Computed values

At the LDA level, CaFe4Sb12 skutterudite shows a density of states within about 0.4 eV of the Fermi level of 0.745 states/eV per atom, a spin polarisation near the Fermi level of -46.09 % and a largest spin moment on one atom of 0.541 μB.
At the optB86b-vdW level, the (0001) surface of Rh2Pt [P-3m1] (6.6 Å film) shows a calculated band gap of 0.00 eV.
At the HSE06 level, Ta substituting for Nb in Nb2C [Pbcn] (1 in 16) shows a density of states within about 0.4 eV of the Fermi level of 0.334 states/eV per atom.
At the HSE06+D3(BJ) level, an iron-on-copper substitution in copper(I) dicyanamide [Cmcm] (on 1 of 6 sublattice sites) (remark: doubtful) shows a calculated widest gap near the Fermi level of 1.301 eV, a net spin moment of the cell of 3 μB and a largest spin moment on one atom of 2.886 μB.
According to PET-OMat-S (machine-learned potential), the (11-20) surface of MgInVCl6 [P312] (12.6 Å film) has a surface energy of 0.13 J/m².
According to HSE06, Pb7SSe2Te4 [P1] has a calculated widest gap near the Fermi level of 0.739 eV and a calculated gap between filled and empty levels of 0.739 eV.
At the rSCAN level, the (11-20) surface of Pb4SnS4Te [R3m] (slab thickness = 6.3 Å) (remark: doubtful: the cells may differ in a second way, such as a distortion that only some of them made, so their differences needn't come from the stated change) shows a calculated smallest direct gap of 0.905 eV.
According to PBEsol, the (11-20) surface of Au3Ag2In [P-6m2] (slab thickness = 5.9 Å) has a calculated band gap of 0.00 eV.
At the PBEsol level, the (010) surface of Sc6GeTe5 [C2/m] (slab thickness = 6.1 Å) shows a surface energy of 0.73 J/m².
According to r²SCAN+SOC, a niobium-on-tantalum substitution (site 5 of 5) in Ta5C2N3 [Cm] (on 1 of 15 sublattice sites) (remark: doubtful: it includes the strain energy of another functional's geometry) has a substitution energy of 0.04 eV.
According to HSE06, a (001)-cut slab of Zr3NbBi (film thickness ~11 Å, plane indexed on the ordered lattice) has a calculated band gap of 0.00 eV.
At the PBEsol level, GaAl4N2P3 [Cm] shows a volume of 16.3 Å³ per atom.
At the r²SCAN+rVV10 level, the (11-20) surface of La2CoAlO6 [R-3] (5.4 Å film) shows an electron affinity of 4.79 eV.
According to PBEsol, the (110) surface of Ir4CuAl5 [P4/mmm] (slab thickness = 6.3 Å) has a work function of 5.02 eV.
At the PET-OMat-S (machine-learned potential) level, TiVAl2 [I4/mmm] (remark: without LO-TO splitting) shows a highest zone-center phonon frequency of 341 cm⁻¹.
At the PBEsol level, W2B3 [Imm2] shows a density of states within about 0.2 eV of the Fermi level of 0.259 states/eV per atom.
At the r²SCAN level, Pd12InSb3 [P4/mmm] shows a density of states within about 0.4 eV of the Fermi level of 0.437 states/eV per atom.
According to r²SCAN, a neutral vacancy on the hafnium sublattice (8-fold site) in Hf3Rh4In [R-3m] (cell size N_atoms = 32) has a mean outward shift of the defect site's first shell of neighbours of 0.085 Å and a largest shift of a host atom of 0.139 Å.
At the PBE0 level, Ba2LaRuO6 [P-1] (remark: not the ground state) shows a calculated widest gap near the Fermi level of 2.970 eV, a calculated gap between filled and empty levels of 2.970 eV and a largest spin moment on one atom of 1.890 μB. As measured, it has an ordered moment of 1.96 μB (powder, for Ru, neutron diffraction).
At the r²SCAN+rVV10 level, neutral cobalt on the germanium site (9-fold site) in La2CoGe2 [C2/m] (30-atom host supercell, chemical potentials taken from the elemental phases) (remark: doubtful: it includes the strain energy of another functional's geometry) shows a formation energy of 1.84 eV.
At the HSE06 level, the (001) surface of Ca5Au2 [C2/c] (slab thickness = 7.6 Å) (remark: doubtful: it includes the strain energy of another functional's geometry) shows a surface energy of 0.60 J/m².
According to PET-OMAD-S (machine-learned potential), Ta4Nb3 [R-3m] has a shear modulus (Hill average) of 20.16 GPa, a Young's modulus (Hill average) of 58.07 GPa, an elastic constant C11 of 188.0 GPa, an elastic constant C12 of 149.0 GPa, an elastic constant C13 of 147.6 GPa and an elastic constant C33 of 188.9 GPa.
At the HSE06 level, a (110) film of Ti4FeNi (about 8 Å thick, with Cr for the outermost Fe) shows a density of states within about 0.2 eV of the Fermi level of 0.568 states/eV per atom.
According to HSE06, the (100) surface of Fr2SnI4 [I4/mmm] (slab thickness = 12.3 Å) has a surface energy of 0.04 J/m².